Task: estimate the r2SCAN result for CuPd2Sn (space group P4/mmm, No. 123).
Answer: ΔE_f -0.4 eV per atom

Q: What does r2SCAN+D3(BJ) give for AsFBr2 (space group Cm, No. 8)?
A: The direction-averaged hole mass m_h (harmonic mean) is 2.379 m_0, the Voigt–Reuss–Hill shear modulus is 4.09 GPa, the E_Hill is 10.51 GPa and the Poisson's ratio (Hill) is 0.286.

Q: What does HSE06 give for WMnSr2O6 (space group P21/c, No. 14) (+0.8% equibiaxial strain in (100)) (remark: not the ground state)?
A: The max. atomic spin moment m_s is 4.418 Bohr magnetons, the strain energy per atom is 1.226 meV per atom and the mean in-plane normal stress in the tension-positive convention is 1.897 GPa.
In the lab, unstrained WMnSr2O6 (P21/c) shows an ordered moment of 4.54 μB (for Mn, 2.4 K, neutron powder diffraction).

Q: What does r2SCAN give for Pb4Ni4Y3 (space group Immm, No. 71) (cell parameters taken from Y3Ni4Ge4)?
A: The electronic density of states near the Fermi level (within about 0.4 eV) is 0.485 states/eV per atom.

Q: What does PET-OMat-S (machine-learned potential) give for GaRhGd (space group C2/m, No. 12)?
A: The Voigt–Reuss–Hill shear modulus is 27.84 GPa, the E_Hill is 73.60 GPa, the total-energy difference E − E_P-62m is 78.28 meV per atom, the Poisson's ratio (Hill) is 0.322, the longitudinal wave velocity of the polycrystalline aggregate is 3.474 km/s and the polycrystalline shear wave velocity is 1.780 km/s.

Task: estimate the HSE06 result for Ag3Ti (space group Fm-3m, No. 225).
Answer: theoretical E_g 0.0 eV

Q: What does PBEsol+DMFT give for NbZr2Hf2S10 (space group P3m1, No. 156) (-0.5% equibiaxial strain in (0001))?
A: The theoretical E_g is 0.0 eV.

Task: estimate the r2SCAN result for MgCd4Se5 (space group I-4) (remark: without LO-TO splitting).
Answer: top zone-centre optical mode 278 cm-1

Q: What does PET-OMat-S (machine-learned potential) give for HgSnS2 (space group P-3m1, No. 164) (remark: doubtful: it relaxed to a cell whose proportions differ from the given one's by over 8%)?
A: The Voigt–Reuss–Hill shear modulus is 8.08 GPa, the E_Hill is 20.28 GPa, the C11 is 69.69 GPa, the C12 is 19.47 GPa, the C13 is 2.03 GPa and the C33 is 6.57 GPa.

Task: estimate the HSE06 result for Pb2TiCaO6 (space group F-43m, No. 216) (cell parameters taken from SrTiPb2O6).
Answer: theoretical lowest direct band-gap energy E_dir 3.407 eV

Task: estimate the HSE06 result for AuGeBi (space group P3m1, No. 156).
Answer: theoretical E_g 0.0 eV

Q: What does HSE12s give for CuPd3Mg4 (space group Fmmm, No. 69)?
A: The theoretical E_g is 0.0 eV.

Q: What does r2SCAN give for ZnPt2Ge2 (space group P-3m1, No. 164) (at a pressure of 2 GPa)?
A: The volume is 17 A^3/atom.

Q: What does PET-OMat-S (machine-learned potential) give for Ga4BP5 (space group R3m) (remark: without LO-TO splitting)?
A: The top zone-centre optical mode is 708 cm-1.

Q: What does HSE06 give for Cu2GeTe3 (space group Cm, No. 8)?
A: The ΔE_f is -0.1 eV per atom.
When Cu2GeTe3 (phase not stated) is measured, the formation enthalpy is -92 kJ/mol (298 K, EMF).

Task: estimate the r2SCAN result for MnRbSe2 (space group C2/c, No. 15).
Answer: electronic density of states near the Fermi level (within about 0.4 eV) 0.504 states/eV per atom and max. atomic spin moment m_s 3.360 Bohr magnetons

Task: estimate the r2SCAN result for MnFe2B2 (space group P4/mbm, No. 127).
Answer: electronic density of states near the Fermi level (within about 0.2 eV) 0.336 states/eV per atom, spin polarisation near the Fermi level 50.04 % and max. atomic spin moment m_s 2.959 Bohr magnetons

Task: estimate the SCAN+rVV10 result for C6H10Br2HgN2S4 (space group P-1, No. 2) (at a pressure of 6 GPa).
Answer: theoretical E_g 2.9 eV

Task: estimate the rVV10 result for CSe2 (space group P-3m1, No. 164).
Answer: ΔE_f 1.4 eV per atom

Q: What does r2SCAN give for In3YLa2Te6 (space group C2/m, No. 12)?
A: The ΔE_f is -1.2 eV per atom.

Q: What does PBEsol give for Co5O8 (space group F-43m, No. 216)?
A: The volume is 10 A^3/atom.

Task: estimate the MACE-MPA-0 (machine-learned potential) result for Ga3Ag4 (space group I4mm, No. 107).
Answer: ΔE_f 0.0 eV per atom

Task: estimate the MACE-MPA-0 (machine-learned potential) result for Au2Ni (space group Cmcm, No. 63).
Answer: polycrystalline shear wave velocity 1.470 km/s and θ_D^el 197.5 K

Task: estimate the r2SCAN+D3(BJ) result for WNb2VSe8 (space group Pmm2, No. 25).
Answer: volume 21 A^3/atom

Q: What does MVS give for PtFe (space group Pmma, No. 51)?
A: The electronic density of states near the Fermi level (within about 0.4 eV) is 0.714 states/eV per atom and the max. atomic spin moment m_s is 3.166 Bohr magnetons.
In experiments on PtFe (CuAuI type, P4/mmm), the ordered moment is 2.8 μB (for Fe, 300 K, atomically ordered).

Task: estimate the vdW-DF2 result for InSeS (space group C2/m, No. 12).
Answer: direction-averaged hole mass m_h (harmonic mean) 0.456 m_0, Voigt–Reuss–Hill shear modulus 17.20 GPa, E_Hill 44.04 GPa and Poisson's ratio (Hill) 0.280

Task: estimate the SCAN+rVV10 result for Bi2Sr2BaO6 (space group I4/mmm, No. 139) (remark: doubtful: it includes the strain energy of another functional's geometry).
Answer: ΔE_f -2.2 eV per atom

Task: estimate the LDA result for CrB-type NbB (space group Cmcm) (-2% uniaxial strain along [100]).
Answer: electronic density of states near the Fermi level (within about 0.2 eV) 0.244 states/eV per atom and mean Fermi speed 6.003 10⁵ m/s

Task: estimate the r2SCAN result for Bi2Se2Te (space group I4/mmm).
Answer: mass density 7.611 g/cm³, mean nearest-neighbor separation 3.053 Å, a 4.818 Å, cell length c 13.22 Å and mean distance d_avg of the 4 nearest atoms from the Se site 2.856 Å
As measured, Bi2Se2Te (tetradymite structure, R-3m) has a density of 7.94 g/cm³ (from X-ray cell).

Q: What does PBEsol give for CoPt4Ni3 (space group I4/mmm)?
A: The C13 is 200.4 GPa, the C33 is 325.8 GPa, the C44 is 137.3 GPa, the max. atomic spin moment m_s is 1.899 Bohr magnetons, the μ_orb of the most magnetic element is 0.082 Bohr magnetons and the Poisson's ratio (Hill) is 0.311.

Task: estimate the DD-PBE0 result for ZrS2O8 (space group C2/m, No. 12) (cell parameters taken from PtS2O8).
Answer: theoretical E_g 7.0 eV

Task: estimate the r2SCAN result for FeMnYSi2 (space group F222, No. 22) (at a pressure of 3 GPa).
Answer: net magnetization 0.6 μB per atom